According to LDA, a sheet of In2Ga2S3Te in Cm (2 layers) (remark: doubtful) has an ionization potential of 5.6 eV.
According to PBEsol, the (001) face of monoclinic ZnWO4 (slab thickness = 5.0 Å) has an ionization potential of 7.9 eV.
At the r2SCAN+D3(BJ) level, a free-standing 2D crystal of monoclinic InGaSe2 in Cm, #8 (2-layer-thick film) (remark: doubtful) shows an ionization potential of 5.9 eV.
According to HSE06+D3(BJ), the (11-20) face of rhombohedral InGa2Al2As5 in R3m, #160 (slab thickness = 8.2 Å) has an ionization potential of 5.5 eV.
According to PBE0@PBE, the (010) surface of orthorhombic ZnSb in Pbca (3.8 Å film) has an ionization potential of 5.3 eV.
According to PBEsol, the (010) surface of MgCd2Te3 in Imm2 (20.6 Å film) has an ionization potential of 5.5 eV.
According to optB88-vdW, a film with its surfaces parallel to the (101) planes of PtS (film thickness ~9 Å) has an ionization potential of 5.6 eV.
According to rev-vdW-DF2, the (110) face of Si (17.4 Å thick hydrogen-passivated film) has an ionization potential of 4.7 eV.
At the PBEsol level, the (001) face of monoclinic Ge2Si3 in C2/m, #12 (10.6 Å thick hydrogen-passivated film) shows an ionization potential of 4.7 eV.
According to HSE06, the (010) face of monoclinic LuTaO4 in Pc, #7 (slab thickness = 10.1 Å) has an ionization potential of 8.4 eV.
According to r²SCAN, the (11-20) face of hexagonal CdTe (slab thickness = 9.2 Å) has an ionization potential of 5.7 eV. In experiments on CdTe (F-43m), the ionisation energy is 5.78 eV.
At the PBEsol level, the (10-10) face of ZnO (slab thickness = 11.2 Å) shows an ionization potential of 5.9 eV. In the lab, it shows an ionisation energy of 7.82 eV ((10-10) face).
At the LDA level, the (10-10) face of GaN (slab thickness = 5.5 Å) shows an ionization potential of 6.1 eV. Experiment gives GaN (P63mc) an ionisation energy of 7.5 eV (p-type; sum of electron affinity and band gap).
At the revPBE+D3(BJ) level, the (010) face of beta-LiAsSe2 (slab thickness = 13.5 Å) shows an ionization potential of 5.1 eV.
According to rev-vdW-DF2, a sheet of AsN in Cmc21 (1 layer) has an ionization potential of 5.3 eV.
At the PBEsol level, the (001) face of rock-salt CsCl in Fm-3m, #225 (slab thickness = 3.5 Å) shows an ionization potential of 5.7 eV. Measurements on CsCl (Pm-3m) find an ionisation energy of 7.71 eV (photoelectric threshold).
According to PBE, the (100) surface of InAl2P3 in Cmc21 (6.0 Å film) has an ionization potential of 5.8 eV.
According to PBEsol, the (11-20) face of trigonal MgZnPI in P3m1, #156 (slab thickness = 4.3 Å) has an ionization potential of 5.6 eV.
According to PBE, the (110) face of AlSb (slab thickness = 8.8 Å) has an ionization potential of 4.9 eV. When the (110) surface of AlSb (F-43m) is measured, the ionisation energy is 5.22 eV (single crystal, (110) face, 2e+17 carriers per cm³, 300 K, p-type, photoemission threshold).
At the optB88-vdW level, a free-standing 2D crystal of HfS2 shows an ionization potential of 6.5 eV.
According to PBEsol, the (110) face of orthorhombic TiSnS4 in Imma, #74 (slab thickness = 10.2 Å) has an ionization potential of 6.3 eV.
According to r²SCAN, the (100) face of monoclinic CdSnO3 in C2/m, #12 (slab thickness = 17.4 Å) has an ionization potential of 7.1 eV.
According to PBE, a free-standing 2D crystal of In6Ga2Se5S3 has an ionization potential of 6.0 eV.
At the LDA level, a free-standing 2D crystal of 3R-MoS2 in R3m, #160 (3-layer-thick film) (remark: doubtful) shows an ionization potential of 5.5 eV. As measured, MoS2 (2H monolayer, P63/mmc) has an ionisation energy of 6.02 eV (monolayer, UPS).